| compound | symmetry | system | measured | theory | remark | result |
|---|---|---|---|---|---|---|
| CdCoBr$_{4}$ | - | 2D form, +2% in-plane biaxial strain | - | r²SCAN | - | maximum local spin moment 2.616 μB |
| Rb$_{4}$MnPd$_{3}$F$_{12}$ | Cmmm | - | - | PBE+U | - | maximum local spin moment 4.610 μB |
| BaSrDyTaO$_{6}$ | F$\bar{4}$3m | - | - | HSE | - | maximum local spin moment 4.907 μB |
| V4FeSi | P4/mcc | - | - | GGA-PBE | - | maximum local spin moment 0.000 μB |
| Rb3NaCo2F8 | P-3m1 | - | - | r²SCAN | - | maximum local spin moment 2.690 μB |
| Cs2SnCoO3 | Pnma | - | - | PBE+U | - | maximum local spin moment 2.580 μB |
| rhombohedral FeF$_{3}$ | - | - | ordered moment 4.45 μB (rhombohedral, for Fe, neutron diffraction) | GGA-PBE | not the ground state | maximum local spin moment 4.223 μB |
| CrN | I4/mmm | - | CrN (phase not stated): ordered moment 2.36 μB (for Cr, 4.2 K, low-temperature distorted phase, neutron diffraction) | HSEsol | - | maximum local spin moment 2.385 μB |
| W$_{3}$VS$_{5}$Se$_{3}$ | P3m1 | - | - | HSE | - | maximum local spin moment 1.188 μB |
| CdMnSSe | P3m1 | ferromagnetically ordered | - | HSE | - | maximum local spin moment 4.336 μB |
| CuSnO2 | I4mm | - | - | LDA (VWN) | doubtful | maximum local spin moment 0.000 μB |
| Ba$_{3}$TaTi$_{2}$O$_{9}$ | P4/mmm | -4.5% strain along the [100] axis, no transverse cell relaxation | - | revPBE | - | maximum local spin moment 0.000 μB |
| MnBr$_{2}$ | R$\bar{3}$m | - | MnBr2 (CdI2 type, P-3m1): ordered moment 5 μB (for Mn) | LDA (VWN) | not the ground state | maximum local spin moment 4.477 μB |
| Mn$_{2}$ZrTiO$_{6}$ | R3 | (0001) biaxial strain, ε = +3.6% | - | RPBE | not the ground state | maximum local spin moment 4.380 μB |
| Cs2RbMn2F7 | I4/mmm | - | - | PBE+U | - | maximum local spin moment 4.660 μB |
| GdAgMnO4 | P4/nmm | - | - | PBE+U | - | maximum local spin moment 6.850 μB |
| HfZrVSe$_{6}$ | - | 2D form | - | HSE | doubtful: the k-mesh, or the interpolation on it, may be too coarse | maximum local spin moment 1.680 μB |
| Mg$_{4}$InCrO$_{7}$ | P6$_{3}$/mmc | - | - | r²SCAN | - | maximum local spin moment 2.900 μB |
| FeB2N3 | R32 | spins ferromagnetic | - | LDA | - | maximum local spin moment 0.462 μB |
| brucite-type H$_{2}$NiO$_{2}$ | - | (0001) biaxial strain, ε = -0.75% | unstrained H2NiO2 (beta, brucite type, P-3m1): ordered moment 2 μB (powder, for Ni, neutron diffraction) | LDA+U | - | maximum local spin moment 1.668 μB; strain energy per atom 0.764 meV/atom; mean in-plane stress σ$_{∥}$ (positive = tensile) -2.047 GPa |
| Na$_{2}$CoSi$_{2}$O$_{6}$ | Fdd2 | - | - | r²SCAN | - | maximum local spin moment 2.650 μB |
| Rb$_{6}$FeO$_{4}$ | P6$_{3}$mc | - | - | r²SCAN | - | maximum local spin moment 3.910 μB |
| Fe2CuSb | I-42m | - | - | GGA-PBE | - | maximum local spin moment 2.450 μB |
| BaSr$_{2}$Mn$_{3}$O$_{9}$ | P$\bar{3}$m1 | - | - | LAK | not the ground state | maximum local spin moment 2.775 μB |